Simulation summary

Compound, Symmetry, Case, Functional, Result, observed
silica, #139, -, non-SCC DFTB (tight binding), volume 16.7 Å³/atom, SiO2 (P3121): volume 12.58 Å³/atom (diffraction)
BiAgCd2O4, #26, -, PBE, calculated smallest direct gap 1.011 eV, -
Li6O2ClBr, #123, "biaxial ε_∥ = +2%, (001) plane", GW (G0W0 from PBE), calculated band gap 6.60 eV, -
Al2TlKH8, #65, -, PBEsol, transverse speed of sound in a polycrystal 2.419 km/s; elastic Debye temperature 356.1 K, -
SnHf2GeO8, #65, -, PBEsol, static dielectric constant 18.7, -
mercury sulfide, #186, "biaxial ε_∥ = +2.25%, (0001) plane", Stillinger-Weber (force field), lowest optical phonon at the zone centre (negative if imaginary) 38.04 cm⁻¹, -
rock-salt cerium monoxide, -, -, PBEsol, mean Fermi velocity 1.959 10⁵ m/s; shear modulus (Hill average) 87.67 GPa; Young's modulus (Hill average) 224.0 GPa; elastic constant C11 369.7 GPa; elastic constant C12 66.73 GPa; elastic constant C44 59.77 GPa, -
alpha-cesium chloride, -, "biaxial ε_∥ = -1.5%, (001) plane", PBEsol, "energy relative to the unstrained cell 2.277 meV/atom; mean in-plane stress, positive in tension -0.662 GPa", -
ReAuCuCl6, #146, -, rev-vdW-DF2, largest spin moment on one atom 2.163 μB, -
zinc-blende aluminum phosphide, #216, -, HSE06@PBE, calculated band gap 2.29 eV, "band gap 2.45 eV (zincblende, 298 K, indirect)"
ordered Ge0.5Si0.5O2, #18, -, PBE, lattice constant a 4.245 Å; lattice constant b 4.697 Å; lattice constant c 5.265 Å; density 5.212 g/cm³; mean distance to the nearest neighbour 1.828 Å; shortest distance from Si to its first shell of neighbours 1.802 Å, -
In4GaAlN6, Cm, -2% uniaxial strain along [001], revPBE, volume 14.6 Å³/atom, -